In3Ga2PAs4 [Imm2] / PBE (remark: doubtful) / polycrystalline shear modulus in the Voigt-Reuss-Hill approximation 30.63 GPa / aggregate Young's modulus Y (VRH) 77.44 GPa / Poisson's ratio (Voigt–Reuss–Hill average) 0.264 / empirical-model Hv 4.625 GPa / polycrystalline longitudinal sound velocity 4.332 km s⁻¹ / vt (polycrystal) 2.453 km s⁻¹
PtSeTe [P3m1], sheet, 1 layer / PBE+D3(BJ) / cleavage energy Ecl 0.81 J/m^2
ordered W0.25Mo0.75N [P-6m2], neutral Mo-on-W antisite defect (Mo_W), supercell of 32 atoms / r2SCAN / DOS within ~0.4 eV of EF 0.399 states/eV per atom
zincblende Si0.5Ge0.5 [F-43m] / GFN1-xTB (tight binding) / atomic volume 23.1 Å³ per atom
LaYCl6 [P-6] / vdW-DF-cx / effective mass of electrons 4.45 mₑ
ordered PbSe0.75S0.25 [Pm-3m], In on the Pb site (In_Pb) (next to 6 Se), 1 of 16 replaced / PBE0 (remark: doubtful) / net spin magnetisation per cell 0.500 μ_B / maximum atom-resolved spin moment 0.147 μ_B
InAl4P3As2 [R3m], neutral Al monovacancy (V_Al) (site 1 of 4), 40-atom cell, μi = μi(pure element) / r2SCAN (remark: doubtful) / formation energy 4.47 eV
LiF, (001) surface plane, film 22.0 angstroms in thickness / PBE+D3(BJ) / IP 7.62 eV; vs experiment: LiF (Fm-3m): ionisation energy = 12 eV (approximate value, top of F 2p valence band)
PtNi3Al4 [Cmmm] / PBEsol (remark: without LO-TO splitting) / highest Γ-point phonon frequency 393 1/cm
VPtNi [Imm2], (110) surface, 8.7 Å film / PBE / electron work function 5.00 eV
SnPbS2 [P4/mmm], (110) surface, 8.7 Å film / PBEsol / IP 3.83 eV
α-Ga, at a (100) biaxial strain of +2.4% / PBE (remark: doubtful) / unit-cell edge length a 4.506 Å; vs experiment: Ga (A11, Cmce): a = 4.52 Å (293 K, on the paper's own axes)
ordered AlP0.5Sb0.5 [P-4m2], neutral Al-on-P antisite defect (Al_P), 32-atom cell, μi = μi(pure element) / LDA (remark: doubtful: it includes the strain energy of another functional's geometry) / formation energy 2.85 eV
Cd3Se2Te [Cmc2_1], neutral Te monovacancy (V_Te), 36-atom cell, μi = μi(pure element) / PBEsol+D3(BJ) (remark: doubtful: it includes the strain energy of another functional's geometry) / formation energy 3.11 eV
Ga5P2As3 [Imm2], (100) surface, 7.9 Å film / HSE06@PBE (remark: doubtful: the k-points may have missed a band edge, or a crossing of bands) / calculated direct gap Eg,dir 1.775 eV; vs experiment: bulk GaAs0.6P0.4 (alloy, F-43m): band gap = 1.91 eV (300 K)
PtPdGeSi [P2_1/m], (001) surface plane, film 18.2 angstroms in thickness / r2SCAN / DOS within ~0.2 eV of EF 0.264 states/eV per atom
Ca8Bi4SO [Cmmm] / PBEsol / atomic volume 28.2 Å³ per atom
Y2Sc4InGaN8 [Fmm2] / LDA / calculated Eg 0.59 eV
RhPb2 [I4/mcm], (101) surface plane, film 4.5 angstroms in thickness / PBE / calculated Eg 0.00 eV; vs experiment: bulk RhPb2 (C16, I4/mcm): band gap = 0 eV (a metal, no gap)
GeSi3 [P2/m] / HSE03 / calculated Eg 0.66 eV
TiSn3O8 [P3m1] / PBEsol / density 2.661 g/cm3 / average distance from each atom to its closest neighbor 1.864 Å / unit-cell edge length a 6.172 Å / length of lattice vector c 10.06 Å / mean bond length at the Ti site for 4-fold coordination 1.803 Å / mean bond length at the Sn site for 4-fold coordination 1.918 Å
CsPbBrCl2 [Pmn2_1] / PBEsol / nearest-neighbor distance averaged over Cl atoms 2.817 Å
MgZn4S4Se [R3m] / r2SCAN / unit-cell edge length a 3.886 Å / length of lattice vector c 47.68 Å
Sc2GaN3 [P-3m1], Al substituting for Ga, 1 in 4 / LDA (remark: doubtful: it includes the strain energy of another functional's geometry) / energy of substitution -2.33 eV